Computed values

tetragonal Pd2La2O5 (P42/m, #84)
functional: CHGNet 0.3.0 (machine-learned potential)
volume: 14.4 Å³/atom
observed: volume 14.05 Å³/atom (diffraction)

rhombohedral SnCa3Sr3S8 (R-3m, #166)
functional: r²SCAN+D3(BJ)-ATM
static permittivity: 10.0

tetragonal CuRu2 (I4/mmm, #139), same cell size and shape as Ru2Pt
functional: hybrid DFT (HSE06)
theoretical band gap: 0.00 eV

triclinic Ge4RuP4 (P1, #1), +3% biaxial strain parallel to (001)
functional: hybrid DFT (HSE06)
volume: 18.8 Å³/atom

HgGa2Se4 (P-42m)
functional: mBEEF
volume: 26.5 Å³/atom

rhombohedral ordered Mg1.5Zn0.5GeO4 (R-3m, #166)
functional: hybrid DFT (HSE06)
energy of mixing from Mg2GeO4 and Zn2GeO4 in the Fd-3m structure: -2.435 meV/atom

LiZn2GaS4 (I-42m)
functional: optB88-vdW
lowest optical phonon at the zone centre (negative if imaginary): 96.22 cm⁻¹

tetragonal CdPt5P (P4/mmm, #123)
functional: DFT (PBEsol)
volume: 15.4 Å³/atom

TiSi2C3 (P3m1)
functional: DFT (PBEsol)
remark: without LO-TO splitting
top optical phonon: 816 cm-1

monoclinic Sn7Ge6PbSi2 (Pm, #6)
functional: SevenNet-l3i5 (machine-learned potential)
energy of formation: 0.09 eV/atom

monoclinic Al2SSeTe (Cm, #8)
functional: mTASK
hole mass (harmonic mean over directions): 0.783 m_e

trigonal In4NP2As (P3m1, #156)
functional: hybrid DFT (HSE06)
shear modulus (Hill average): 31.71 GPa
Young's modulus (Hill average): 83.14 GPa
elastic constant C11: 112.8 GPa
elastic constant C12: 54.63 GPa
elastic constant C13: 45.39 GPa
elastic constant C33: 145.6 GPa

trigonal GeSi5 (P3m1, #156), under 1 GPa
functional: DFT (r2SCAN)
volume: 20.3 Å³/atom

L12 PtPd3 (Pm-3m)
functional: DFT (PBEsol)
energy of formation: -0.02 eV/atom

orthorhombic Sc4As3Te (Cmmm, #65)
functional: DFT (PBEsol)
density of states within about 0.2 eV of the Fermi level: 0.274 states/eV per atom
shear modulus (Hill average): 55.47 GPa
Young's modulus (Hill average): 137.3 GPa
Poisson's ratio (Hill average): 0.238
longitudinal speed of sound in a polycrystal: 5.526 km/s
transverse speed of sound in a polycrystal: 3.240 km/s

Mg2Zn3S4Te (R3m), +0.75% biaxial strain in the (0001) plane
functional: hybrid DFT (HSE06)
theoretical smallest direct gap: 1.195 eV
energy relative to the unstrained cell: 0.922 meV/atom
mean in-plane stress, positive in tension: 0.853 GPa

orthorhombic ordered Ba0.25Ca0.75S (Cmmm, #65)
functional: hybrid DFT (HSE06)
theoretical smallest direct gap: 3.209 eV

tetragonal NbLaBa2O6 (I4/m, #87), uniaxial strain ε = +1.6% along [100]
functional: hybrid DFT (HSE06)
volume: 16.1 Å³/atom
observed: unstrained NbLaBa2O6 (C2/m): volume 16.10 Å³/atom (diffraction)

monoclinic ordered Hf3Ta0.5Nb0.5Al2 (C2/m, #12)
functional: DFT (r2SCAN)
mean distance from Nb to its 14 nearest neighbours: 3.070 Å
mean distance from Ta to its 14 nearest neighbours: 3.069 Å

trigonal Mo2LaCsO8 (P-3m1, #164)
functional: DFT (PBEsol)
lowest optical phonon at the zone centre (negative if imaginary): 26.25 cm⁻¹
mean electronic relative permittivity: 2.950
long-wavelength refractive index (mean over directions): 1.718
birefringence (extraordinary less ordinary index): -0.069

ZnPt2Si2 (C2/m)
functional: DFT (LDA)
density of states within about 0.2 eV of the Fermi level: 0.284 states/eV per atom

orthorhombic Cu6Sc3In2Mg (Immm, #71)
functional: hybrid DFT (HSE06)
density of states within about 0.4 eV of the Fermi level: 0.379 states/eV per atom
energy of mixing from MgScCu2 and InScCu2 in the Fm-3m structure: 3.952 meV/atom

tetragonal RbCsS (P42/mmc, #131)
functional: DFT (r2SCAN)
hole mass (harmonic mean over directions): 2.157 m_e

rhombohedral LuNaSb2O6 (R3, #146)
functional: DFT (LDA)
mean electron mass: 0.48 m_e